DFT results

Task: estimate the HSE06 result for rock-salt PbS.
Answer: computed smallest valence-to-conduction band gap at the same k-point 0.745 eV
Experimentally, PbS (Fm-3m) has a smallest direct gap of 0.41 eV (rocksalt, 300 K, direct).

Q: What does r2SCAN+rVV10 give for 1T-HfS2?
A: The computed smallest valence-to-conduction band gap at the same k-point is 2.201 eV.

Q: What does r2SCAN+D3(BJ) give for hexagonal GaTe in P63/mmc, hexagonal?
A: The computed smallest valence-to-conduction band gap at the same k-point is 1.000 eV.
In the lab, GaTe (P63/mmc) shows a smallest direct gap of 1.45 eV (film, optical transmission).

Task: estimate the RPBE+D3 result for a sheet of In2SeS in R3m (4 layers).
Answer: computed smallest valence-to-conduction band gap at the same k-point 0.847 eV

Task: estimate the PBE result for the (100) face of tetragonal Ba1 Cu2 S2 in I4/mmm, tetragonal (thickness t = 5.8 Å) (remark: doubtful: the gap is so narrow that the bands may be crossed or inverted).
Answer: computed smallest valence-to-conduction band gap at the same k-point 0.066 eV
As measured, bulk Ba1 Cu2 S2 (α, Pnma) has a band gap of 2.3 eV.

Q: What does LDA give for a two-dimensional (2D) nanosheet of 2H-WS2 (5 monolayers)?
A: The computed smallest valence-to-conduction band gap at the same k-point is 1.906 eV.
As measured, bulk WS2 (P63/mmc) has a smallest direct gap of 1.98 eV (300 K, A exciton transition energy, exciton binding not added).

Q: What does SCAN give for NaBS2 in P21/c?
A: The computed smallest valence-to-conduction band gap at the same k-point is 2.391 eV.

Task: estimate the HSE06@PBE result for the (010) surface of Au2S3 in Fdd2 (10.8 Å film) (remark: doubtful: the step to a band edge, which was taken from another method's bands, may not hold here).
Answer: computed smallest valence-to-conduction band gap at the same k-point 1.053 eV

Q: What does HSE06@PBE give for the (11-20) face of CuPt-ordered InP0.5As0.5 in R3m, rhombohedral (thickness t = 6.3 Å)?
A: The computed smallest valence-to-conduction band gap at the same k-point is 1.461 eV.

Q: What does PBE+D2 give for the (110) surface of Li4NH in I41/a (3.4 Å film)?
A: The computed smallest valence-to-conduction band gap at the same k-point is 1.236 eV.

Task: estimate the HSE06@PBE result for In6TeSSe4 in Cm.
Answer: computed smallest valence-to-conduction band gap at the same k-point 1.361 eV

Q: What does r²SCAN give for the (111) surface of C in Fd-3m (10.3 Å film, hydrogen-capped)?
A: The computed smallest valence-to-conduction band gap at the same k-point is 3.198 eV.
Experiment gives bulk C (Fd-3m) a smallest direct gap of 7.3 eV (ultraviolet reflectance with Kramers-Kronig analysis).